Calculated properties

| crystal | space group | system | theory | remark | formation energy [eV/atom] | observed |
|---|---|---|---|---|---|---|
| Co-Ag-Cu-Sn compound CoAg2CuSn4 | P3m1, No. 156 | - | PET-OMat-S (machine-learned potential) | - | 0.03 | - |
| NaHTe | P4/nmm, No. 129 | - | BEEF-vdW | doubtful: it relaxed to a cell whose proportions differ from the given one's by over 8% | -0.36 | - |
| Zn4GeSb3 | Pm-3m, No. 221 | - | GAM | - | 0.45 | - |
| gold(II) sulfate | I-4, No. 82 | - | MACE-MPA-0 (machine-learned potential) | - | -0.92 | - |
| C14H10N4 | P-1 | - | LDA | doubtful: it includes the strain energy of another functional's geometry | 0.05 | - |
| antiferroelectric potassium cyanide | - | - | r²SCAN | - | -0.41 | KCN (Fm-3m): formation enthalpy -113 kJ/mol (298 K) |
| tantalum gold carbide (Ta2Au2C) | R-3m, No. 166 | - | HSE | - | -0.42 | - |
| indium zinc vanadium fluoride (InZnVF6) | P312, No. 149 | ferromagnetically ordered | WC | doubtful: it includes the strain energy of another functional's geometry | -2.33 | - |
| In5P2As2Sb | R3m, No. 160 | - | PET-OMAD-S (machine-learned potential) | - | -0.15 | - |
| Au-Cu-In compound Au3Cu4In2 | C2/m, No. 12 | - | AM05 | doubtful: it includes the strain energy of another functional's geometry | -0.07 | - |
| manganese cobalt aluminum boride (Mn2CoAl2B2) | Cmmm, No. 65 | - | RPA@PBEsol | doubtful: it includes the strain energy of another functional's geometry | -0.45 | - |
| gadolinium thallium selenide (GdTlSe2) | R-3m, No. 166 | - | GGA-PBEsol | - | -1.37 | - |
| chromium tantalum niobium nitride (CrTaNbN3) | P3m1, No. 156 | - | LDA | doubtful: it includes the strain energy of another functional's geometry | -1.36 | - |
| Co-Ir-Ni-Cu compound CoIrNi2Cu2 | C2/m, No. 12 | - | MACE-MPA-0 (machine-learned potential) | - | 0.07 | - |
| Cd3SeTe2 | C2/c, No. 15 | - | MACE-MPA-0 (machine-learned potential) | - | -0.36 | - |
| lanthanum diantimonide | P4/nmm, No. 129 | - | GGA-PBEsol | - | -0.81 | LaSb2 (Cmce): formation enthalpy -276 kJ/mol, or -0.954 eV/atom (300 K, direct-reaction isoperibol calorimetry) |
| Mo-Pt compound MoPt7 | P-6m2, No. 187 | - | SevenNet-l3i5 (machine-learned potential) | - | -0.11 | - |
| HfMo2Si2C5 | P3m1 | - | LDA | doubtful: it includes the strain energy of another functional's geometry | 0.11 | - |
| zirconium selenide (ZrSe) | P63/mmc, No. 194 | - | SOGGA | - | -1.43 | - |
| PuSb | P4/mmm | - | LDA | - | -0.56 | PuSb (Fm-3m): formation enthalpy -150 kJ/mol (298 K) |
| strontium rhodium oxide (SrRhO3) | Imma, No. 74 | - | GGA-PBEsol | - | -1.71 | - |
| Mn-Fe-Co compound Mn2Fe5Co | P4mm, No. 99 | - | rev-vdW-DF2 | doubtful: it includes the strain energy of another functional's geometry | 0.04 | - |
| Rb5CuBiSb | R3m | - | GGA-PBEsol | - | -0.30 | - |
| sodium bismuth lead oxide (NaBiPb2O6) | C2/m, No. 12 | - | GGA-PBEsol | - | -1.02 | - |
| BeCu2GeS4 | I-4, No. 82 | - | PET-OMAD-S+D3(BJ) (machine-learned potential) | - | -0.62 | - |
| MnRu3Al2 | P4/mmm | - | SevenNet-l3i5 (machine-learned potential) | not the ground state | -0.52 | - |
| potassium tantalum ruthenium oxide (K2TaRuO6) | Fm-3m, No. 225 | - | MACE-MPA-0 (machine-learned potential) | not the ground state | -2.07 | - |
| MgHg3SeTe3 | P3m1, No. 156 | - | PBEsol+D3(BJ) | doubtful: it includes the strain energy of another functional's geometry | -0.24 | - |
| scandium indium oxide (Sc3InO) | Pm-3m, No. 221 | - | MS1 | - | -1.53 | - |
| Ag-Au-Pd-Sn compound AgAu4PdSn2 | Pmm2, No. 25 | - | PET-MAD-S 1.6 (machine-learned potential) | - | -0.05 | - |
| La-Pd-Pt-In compound La2Pd4Pt2In | C2/m, No. 12 | - | PET-OMat-S (machine-learned potential) | - | -0.80 | - |
| Co-Cu-Al compound Co2CuAl4 | R-3m, No. 166 | - | SevenNet-0 (machine-learned potential) | - | -0.46 | - |